## monoclinic Gd3O3Sb (#12), temperature: 300
Boltzmann equation in PBEsol results
remark: without scattering by spins
mean lattice thermal conductivity at 300 K by the Boltzmann equation in PBEsol: 3.05 W/(m K)
lattice thermal conductivity in its worst direction at 300 K by the Boltzmann equation in PBEsol: 2.39 W/(m K)
ratio of the best direction's lattice thermal conductivity to the worst's at 300 K by the Boltzmann equation in PBEsol: 1.77

## orthorhombic niobium silicide NbSi2 (#63)
DFT (r2SCAN) results
bulk modulus: 162 GPa
experiment: NbSi2 (P6222): bulk modulus 191.5 GPa (single crystal, resonant ultrasound spectroscopy)

## cubic Co-Ni compound Co13Ni16 (#217)
DFT (r2SCAN) results
volume: 10.8 Å³ per atom

## cubic Sc-Cu-In compound ScCu4In (#216)
Meep, on r²SCAN results
contrast of the mask's dense lines: 93.1 %
mask's difference in best focus between two pitches: 13.3 nm

## Bi2WO6 (Pca21)
r²SCAN, for one domain at 0 K results
size of the longitudinal piezoelectric coefficient d along c: 30.4 pC/N

## trigonal iron cobalt germanide Fe3Co4Ge2 (#164)
DFT (r2SCAN) results
shear modulus: 93 GPa
Young's modulus: 239 GPa

## NbV2O6 (P1)
r²SCAN+U results
calculated least direct gap: 1.12 eV

## rhombohedral ordered CdTe0.25Se0.75 (#160), temperature: 300
hybrid DFT (HSE06) results
lattice thermal conductivity in its best direction at 300 K by the Boltzmann equation in HSE06: 5.73 W/(m K)
mean lattice thermal conductivity with one isotope of each element at 300 K by the Boltzmann equation in HSE06: 5.53 W/(m K)
share of the heat-carrying phonons' scattering that is by four-phonon collisions at 300 K by the Boltzmann equation in HSE06: 26.0 %
free path beyond which half of the heat is carried at 300 K by the Boltzmann equation in HSE06: 179.8 nm
lattice thermal conductivity along a at 300 K by the Boltzmann equation in HSE06: 5.73 W/(m K)
lattice thermal conductivity along b at 300 K by the Boltzmann equation in HSE06: 5.73 W/(m K)

## rhombohedral holmium scandium oxide Ho3ScO6 (#148)
DFT (r2SCAN) results
lattice thermal conductivity in its best direction at 300 K by the Boltzmann equation in r2SCAN: 12.96 W/(m K)

## BiSn3Te4 (R-3m)
r²SCAN+rVV10 results
net moment: 0.00 μB per atom

## tetragonal hafnium zirconium antimonide HfZrSb (#129)
r²SCAN, from the Fermi surface results
mean plasma frequency: 3.89 eV

## ThRhCd2 (Fm-3m)
DFT (r2SCAN) results
net moment: 0.00 μB per atom

## tetragonal Ba-In-Al compound BaIn2Al2 (#139)
DFT (r2SCAN) results
energy of formation: -0.39 eV per atom

## tetragonal Pu-Pd compound PuPd8 (#139), (110) surface
DFT (r2SCAN) results
work function: 4.82 eV

## B20 CoSi (#198), (201) surface, NM calculation
r²SCAN+rVV10 results
surface energy: 2.56 J/m²

## Bi3Se4 (R-3m)
r²SCAN+D4, from the optical spectrum results
plasma energy of the free electrons: 3.02 eV

## monoclinic ordered AgGaTe0.5S1.5 (#5)
r²SCAN+rVV10 results
energy of formation: -0.52 eV per atom

## Fe3Ge (Pm-3m)
r²SCAN+rVV10 results
mean ε2 of the transitions between bands from 800 to 2500 nm: 31.2
mean absorption of a small sphere in water from 700 to 1350 nm: 5.2 μm² per μm³
mean absorption of a small sphere in water from 400 to 700 nm: 17.6 μm² per μm³

## tetragonal potassium indium telluride KInTe2 (#140)
hybrid DFT (HSE06) results
calculated least direct gap: 2.01 eV
calculated band gap with spin-orbit coupling: 1.60 eV

## AuSb2 (Pa-3)
optB86b-vdW results
volume: 25.6 Å³ per atom
experiment: volume 24.60 Å³/atom (diffraction)

## Ti2V2O7 (P-1), temperature: 300
Boltzmann equation in r²SCAN+U results
mean width of the phonons, as a share of their frequency, in r2SCAN+U at 300 K: 1.6 %
share of the lattice thermal conductivity that is tunnelling between modes at 300 K by the Boltzmann equation in r2SCAN+U: 7.00 %

## tetragonal calcium aluminum oxide Ca3Al2O6 (#139)
DFT (r2SCAN) results
energy of formation: -3.25 eV per atom
experiment: Ca3Al2O6 (Pa-3): formation enthalpy -861 kcal/mol (298 K)

## orthorhombic barium aluminum phosphide Ba3AlP3 (#64)
phonons at Γ and the response to a field (r²SCAN) results
static permittivity, as AMSET was given it: 20.2
polar phonon's effective energy: 27 meV

## monoclinic Zr-Cu-In compound Zr4Cu2In5 (#10), (10-2) surface
DFT (r2SCAN) results
work function: 4.35 eV

## monoclinic thallium arsenide Tl5As (#12), (001) surface
DFT (r2SCAN) results
surface energy: 0.23 J/m²

## YNi2B2C (I4/mmm)
DFT (r2SCAN) results
mean ε2 of the transitions between bands from 800 to 2500 nm: 19.1
mean absorption of a small sphere in water from 700 to 1350 nm: 6.94 μm² per μm³
mean absorption of a small sphere in water from 400 to 700 nm: 17.4 μm² per μm³

## orthorhombic C2FY4 (#74)
hybrid DFT (HSE06) results
density: 4.99 g/cm³
energy above competing phases: 49 meV/atom

## tetragonal As4Ga2GeHg (#121)
r²SCAN+rVV10 results
Debye mean of the sound speeds: 2.76 km/s
highest sound speed in any direction: 4.69 km/s
lowest sound speed in any direction: 2.03 km/s
acoustic impedance of a polycrystal: 27.5 MRayl
least lattice thermal conductivity at 300 K by Cahill's model: 0.60 W/(m K)

## Cd5TeS4 (I-4m2)
AMSET without the carriers' screening of phonons (r²SCAN's bands fitted to HSE06's, with spin-orbit coupling) results
share of polar phonons in the pure crystal's scattering of electrons at 600 K: 96 %
ratio of the best axis's peak power factor with electrons at 600 K by AMSET to the worst axis's at that doping: 1.1
peak power factor with electrons at 600 K by AMSET along the best axis: 3.7 μW/(cm K²)
conductivity with 10¹⁹ electrons per cm³ at 600 K by AMSET: 126 S/cm
mobility with 10¹⁹ electrons per cm³ at 600 K by AMSET: 79 cm²/(V s)

## La5V2O12 (C2)
r²SCAN+U results
volume: 15.1 Å³ per atom

## monoclinic cadmium beryllium selenide CdBe2Se3 (#9)
perturbation theory (r²SCAN) results
electronic permittivity, as AMSET was given it: 6.0

## tetragonal barium tin antimonide Ba4SnSb (#141)
r²SCAN+rVV10, from the optical spectrum results
plasma energy of the free electrons: 1.87 eV